Simulation summary

CuAlTe2 in Pm / HSE06+D3(BJ) / theoretical smallest direct gap 1.524 eV; vs measured: CuAlTe2 (chalcopyrite, I-42d): band gap = 2.06 eV (300 K)
SeO₂ in P2₁2₁2₁, strained +2.4% in shear between [100] and [001] / HSE06+D3 / theoretical smallest direct gap 4.844 eV / hole mass (harmonic mean over directions) 5.201 m_e / energy relative to the unstrained cell 0.434 meV/atom / shear stress 0.372 GPa
CaMg₅As₄ in P3̄m1, +1% isotropic strain within the (0001) plane / HSE06 / theoretical smallest direct gap 1.823 eV / hole mass (harmonic mean over directions) 0.239 m_e / energy relative to the unstrained cell 1.800 meV/atom / mean in-plane stress, positive in tension 1.307 GPa
ZnS in P3m1, at a pressure of 4 GPa / HSE06 / theoretical smallest direct gap 3.511 eV; vs measured: ZnS (sphalerite, F-43m) at ambient pressure: band gap = 3.6 eV (at Γ)
Zn₂AlPN₄ in I4̄ / RS-DDH / theoretical smallest direct gap 5.255 eV
tetragonal CHN in I4mm / PBE0 / theoretical smallest direct gap 9.725 eV
C₃₀H₃₂N₂O₂ in P1̄, at a pressure of 1 GPa / HSE06+D3(BJ) / theoretical smallest direct gap 1.549 eV
MgSn₂I₆ in C2/m, keeping the MgGe₂I₆ lattice / HSE06 / theoretical smallest direct gap 2.542 eV
Ba₅Sb₂OTe in P4/mmm / r2SCAN / theoretical smallest direct gap 0.872 eV
TeOI₂ in P2₁/c, at a pressure of 1 GPa / CAM-B3LYP / theoretical smallest direct gap 3.856 eV
MgO in Pm3̄m, at a pressure of 4 GPa / r2SCAN / theoretical smallest direct gap 4.811 eV; vs measured: MgO (rock-salt, Fm-3m) at ambient pressure: band gap = 7.8 eV (approximate)
ordered Ge₁.₅Si₁.₅N₄ in R3 / LC-ωPBE / theoretical smallest direct gap 10.72 eV
PbSnS₂ in P2₁/m / M06-HF / theoretical smallest direct gap 5.605 eV
alpha-GeSe / QSGW / theoretical smallest direct gap 1.452 eV; vs measured: smallest direct gap = 1.15 eV (single crystal, room-temperature absorption)
BeSe in P63/mmc, at 2 GPa / evGW0@r2SCAN / theoretical smallest direct gap 3.553 eV; vs measured: BeSe (zincblende, F-43m) at ambient pressure: smallest direct gap = 5.5 eV (direct gap at zone centre)
ordered WS₁.₅Te₀.₅, two-dimensional structure / GAM / theoretical smallest direct gap 1.641 eV
phenanthrene (C₁₄H₁₀), at a pressure of 6 GPa / HSEsol / theoretical smallest direct gap 3.041 eV
ZrSnPt₂Se₈ in P1 / evGW@r2SCAN / theoretical smallest direct gap 1.588 eV
InAl₄N₂P₃ in R3m, under biaxial strain of +2% in the (0001) plane, other dimensions fixed / HSE06 / theoretical smallest direct gap 0.632 eV / energy relative to the unstrained cell 10.42 meV/atom / mean in-plane stress, positive in tension 4.705 GPa
C₉H₅N in P1̄, at a pressure of 2 GPa / r2SCAN+rVV10 / theoretical smallest direct gap 3.039 eV
Ag₂HfWO₆ in R3 / M06-HF / theoretical smallest direct gap 10.75 eV
FePSe in P2₁/c, uniaxial strain ε = -1.5% along [001] / rSCAN / theoretical smallest direct gap 0.809 eV
chalcopyrite CuGaSe₂ / MVS / theoretical smallest direct gap 1.301 eV; vs measured: band gap = 1.72 eV (chalcopyrite)
ordered Mg₀.₂Cd₀.₄Zn₀.₄O in I4̄m2, +1.6% isotropic strain within the (001) plane / WC / theoretical smallest direct gap 0.403 eV
RbBiSTe in R3m / ωB97X / theoretical smallest direct gap 6.385 eV
Se₂Te in C2 / r2SCAN+D3(BJ) / theoretical smallest direct gap 0.879 eV
Ba₃GeO₅ in P4̄3m / evGW0@r2SCAN / theoretical smallest direct gap 4.100 eV
CuAlSiTe₄ in I4̄, -1% isotropic strain within the (001) plane / HSE06 / theoretical smallest direct gap 2.195 eV
C₇Cl₉N in Fdd2 / r2SCAN+D4 / theoretical smallest direct gap 3.788 eV
AsCl₃ in R3̄, at a pressure of 6 GPa / B1WC / theoretical smallest direct gap 4.447 eV
Li3NbS2Se2 in Cmm2 / HSE06 / theoretical smallest direct gap 3.759 eV
rhombohedral BiFeO3 in R3c / PBEsol / theoretical smallest direct gap 0.837 eV